Simulation summary

Hf3ZrS8 (C2/m), +0.8% uniaxial strain along [001]; PBE+D3(BJ); maximum first-shell bond length around sulfur 2.563 Å; average strain perpendicular to the loading direction -0.136 %
wurtzite cadmium sulphide; PBEsol; modulus of rigidity (Hill average) 17.19 GPa; VRH Young's modulus 47.23 GPa; elastic tensor component C11 86.84 GPa; elastic tensor component C12 53.75 GPa; elastic tensor component C13 46.10 GPa; vs observed: shear modulus = 15 GPa, Young's modulus = 41 GPa (polycrystal, 298 K), C11 = 90.7 GPa, C12 = 58.1 GPa (hexagonal, single crystal, constant electric field), C13 = 46.3 GPa (wurtzite)
B2 NbRu (Pm-3m); PBE; average DOS within approximately ±0.2 eV of the Fermi level 1.628 states/eV per atom; average Fermi velocity 3.262 10⁵ m/s
anatase-type SnO2 (I41/amd), -1.2% biaxial strain in the (001) plane; GW (G₀W₀@PBE); theoretical E_g (direct) 3.602 eV; vs observed: SnO2 (P42/mnm): band gap = 3.5 eV (n-type electrode)
Cu2 Pt1 (R32); vdW-DF; theoretical bandgap 0.00 eV
Cd1 S1 Se1 Sn1 (P4/mmm); MACE-MPA-0 (machine-learned potential) (remark: doubtful: it includes the strain energy of another functional's geometry); formation energy from the elements -0.42 eV/atom
ordered Ga0.5Al0.5As (P3m1); PBEsol; electron effective mass 0.08 m_e
B4 Fe3 Mn1 (Pm); PBEsol; average DOS within approximately ±0.2 eV of the Fermi level 0.611 states/eV per atom; spin polarization near the Fermi level -68.59 %; largest atomic spin magnetic moment 1.589 μ_B
ordered Hf0.5Zr0.25Ti0.25O2 (I-4); PBE; electron effective mass 2.97 m_e
Ti3O5 (C2/m), -0.5% biaxial strain in the (100) plane; PET-OMat-S (machine-learned potential); V/N 11.0 A^3/atom; vs observed: unstrained Ti3O5 (C2/m): volume = 10.93 Å³/atom (diffraction)
Mo4 Nb1 (I4/mmm); PBEsol (remark: doubtful); average DOS within approximately ±0.2 eV of the Fermi level 0.886 states/eV per atom
cubic SnHfO3; LDA (VWN); theoretical E_g (direct) 1.720 eV